Computed values

CrB-type YGe, shear strain of +3.6% between the [010] and [100] directions
functional: DFT-LDA
remark: without LO-TO splitting
maximum zone-center phonon frequency (no LO-TO splitting): 216 cm-1

B19 TiPt (#51), biaxial ε_∥ = -1%, (001) plane
functional: MACE-MPA-0 (machine-learned potential)
remark: without LO-TO splitting
maximum zone-center phonon frequency (no LO-TO splitting): 232 cm-1

orthorhombic MgRuGa (#47)
functional: DFT (PBEsol)
remark: without LO-TO splitting
maximum zone-center phonon frequency (no LO-TO splitting): 319 cm-1

InGa3PSb3 (P3m1), -2% uniaxial strain along [1-100]
functional: PET-OMAD-S (machine-learned potential)
remark: without LO-TO splitting
maximum zone-center phonon frequency (no LO-TO splitting): 305 cm-1

monoclinic Ta2Nb7 (#12)
functional: PET-MAD-S 1.6 (machine-learned potential)
remark: without LO-TO splitting
maximum zone-center phonon frequency (no LO-TO splitting): 173 cm-1

tetragonal GeSi3 (#115), biaxial ε_∥ = +1.5%, (001) plane
functional: r2SCAN meta-GGA
remark: without LO-TO splitting
maximum zone-center phonon frequency (no LO-TO splitting): 485 cm-1
experiment: Si0.75Ge0.25 (diamond-type random alloy, Fd-3m): highest zone-centre phonon 502 cm⁻¹ (film, 300 K, Raman scattering)

NbIr3 (Pm-3m), +1.5% biaxial strain in the (001) plane
functional: DFT (PBEsol)
remark: without LO-TO splitting
maximum zone-center phonon frequency (no LO-TO splitting): 165 cm-1

RbMgCl3 (Pm-3m), -0.5% biaxial strain in the (110) plane
functional: DFT (PBEsol)
remark: without LO-TO splitting
maximum zone-center phonon frequency (no LO-TO splitting): 288 cm-1